{"compound": "Ge3SSeTe", "space_group": "P3m1", "system": "-1.5% biaxial strain in the (11-20) plane", "method": "HSE06@PBE", "calculated smallest valence-to-conduction band gap at the same k-point [eV]": 0.817}
{"compound": "CoNi3Si8", "space_group": "Pmmm, no. 47", "method": "GFN1-xTB (tight binding)", "V/N [Å³ per atom]": 15}
{"compound": "Hg2AsCl", "space_group": "R3m, no. 160", "method": "revPBE+D3(BJ)", "V/N [Å³ per atom]": 30}
{"compound": "Sb4SeTe5", "space_group": "P1", "system": "+3% biaxial strain in the (100) plane", "method": "HSE06@PBE", "calculated smallest valence-to-conduction band gap at the same k-point [eV]": 0.455}
{"compound": "KAuS", "space_group": "Cmcm", "method": "GGA-PBEsol", "lowest optical phonon frequency at Γ (imaginary shown as negative) [cm⁻¹]": 40.86, "⟨ε_∞⟩": 4.829, "static refractive index n(0) averaged over directions": 2.197}
{"compound": "ordered AlAs0.4Sb0.6", "space_group": "I-4m2, no. 119", "method": "SevenNet-l3i5 (machine-learned potential)", "remark": "without LO-TO splitting", "highest phonon wavenumber at q = 0 (without LO–TO splitting) [cm⁻¹]": 331}
{"compound": "FeCoPtNi", "space_group": "Pmmm, no. 47", "system": "(001) in-plane biaxial strain of +1%", "method": "GGA-PBE", "magnetization M [μ_B/atom]": 1.4, "measured": "unstrained FeCoPtNi (alloy, Fm-3m): saturation moment per atom = 1.452 μB (50 K, isothermal magnetization)"}
{"compound": "zirconium nitride", "space_group": "P63/mmc, no. 194", "system": "P-3m1 starting geometry", "method": "GGA-PBE", "remark": "doubtful: it includes the strain energy of another functional's geometry", "ΔH_f [eV atom⁻¹]": -1.7, "measured": "ZrN (Fm-3m): formation enthalpy = -87 kcal/mol (298 K)"}
{"compound": "SrHfCu10", "space_group": "P6/mmm, no. 191", "system": "+1.5% equibiaxial strain in (10-10), other strain components zero", "method": "LDA", "elastic strain energy [meV atom⁻¹]": 6.013, "average in-plane stress (tensile positive) [GPa]": 4.538}
{"compound": "NaNbSeS", "space_group": "P-6m2, no. 187", "system": "-1.5% axial strain in the [0001] direction", "method": "LDA", "a-axis lattice constant [Å]": 3.419, "cell parameter along the c axis [Å]": 14.14, "density ρ [g/cm3]": 5.264, "mean nearest-neighbour distance [Å]": 2.578, "shortest Na–neighbor distance in the first coordination shell [Å]": 2.740, "maximum first-shell bond length around sodium [Å]": 2.828}
{"compound": "zinc-blende aluminum nitride", "system": "uniaxial ε_[111] = +2.4%, ε_⊥ = 0", "method": "PBE0", "calculated band gap [eV]": 5.2, "measured": "unstrained AlN (zincblende, F-43m): band gap = 5.4 eV (indirect)"}
{"compound": "Ru2Fe2Al3C2", "space_group": "P4/mmm, no. 123", "method": "GGA-PBE", "largest atomic spin magnetic moment [μB]": 0.690}
{"compound": "NbWCr2N2", "space_group": "P4/nmm", "system": "+1.5% biaxial strain in the (100) plane", "method": "GGA-PBE", "cell parameter along the c axis [Å]": 14.89, "density ρ [g/cm3]": 10.10, "mean nearest-neighbour distance [Å]": 2.081, "shortest N–neighbor distance in the first coordination shell [Å]": 1.996, "maximum first-shell bond length around nitrogen [Å]": 2.350, "out-of-plane strain normal to (100) [%]": -1.095}
{"compound": "GaTa", "space_group": "Cmmm, no. 65", "method": "revPBE", "density of states within about 0.4 eV of the Fermi energy [states/eV per atom]": 0.434}
{"compound": "PbMn3V4O12", "space_group": "Im-3, no. 204", "system": "keeping the CaMn3V4O12 lattice", "method": "GGA-PBE", "magnetization M [μ_B/atom]": 0.9}
{"compound": "In3PAsSb", "space_group": "Cm, no. 8", "system": "+2.25% equibiaxial strain in (001), other strain components zero", "method": "PET-MAD-S 1.6 (machine-learned potential)", "elastic strain energy [meV atom⁻¹]": 11.13, "average in-plane stress (tensile positive) [GPa]": 2.540}
{"compound": "La2Y2Sc2O9", "space_group": "P3m1, no. 156", "method": "HSEsol", "calculated band gap [eV]": 4.4}
{"compound": "ordered Cd0.5Hg0.5S", "space_group": "P-4m2, no. 115", "system": "+2.25% shear, axes [110] and [001]", "method": "PBE+D3(BJ)", "remark": "without LO-TO splitting", "highest phonon wavenumber at q = 0 (without LO–TO splitting) [cm⁻¹]": 277}
{"compound": "MnFeNi6", "space_group": "P4/mmm, no. 123", "system": "(001) in-plane biaxial strain of +2.4%", "method": "PET-OMat-S (machine-learned potential)", "V/N [Å³ per atom]": 11}
{"compound": "BaPb2Bi2", "space_group": "P-3m1, no. 164", "method": "LAK", "remark": "doubtful: it relaxed to a cell whose proportions differ from the given one's by over 8%", "V/N [Å³ per atom]": 44}
{"compound": "CuPt-ordered In2PAs", "space_group": "R3m", "method": "MACE-MPA-0 (machine-learned potential)", "second-order elastic constant C44 [GPa]": 20.63, "Poisson's ratio from the Hill-averaged bulk and shear moduli": 0.324, "Vickers hardness (empirical model) [GPa]": 3.640, "longitudinal acoustic velocity (polycrystalline average) [km/s]": 4.321, "v_t (polycrystal) [km/s]": 2.205, "θ_D from elastic constants [K]": 242.0}
{"compound": "CdSn3O4", "space_group": "Pm-3m, no. 221", "method": "PET-OMat-S (machine-learned potential)", "lowest optical phonon frequency at Γ (imaginary shown as negative) [cm⁻¹]": -289.8}
{"compound": "trigonal magnesium antimonide", "system": "-2.25% equibiaxial strain in (0001), other strain components zero", "method": "r²SCAN", "elastic strain energy [meV atom⁻¹]": 10.71, "average in-plane stress (tensile positive) [GPa]": -3.053}
{"compound": "Ge9C", "space_group": "R3m, no. 160", "method": "GGA-PBE", "θ_D from elastic constants [K]": 355.7}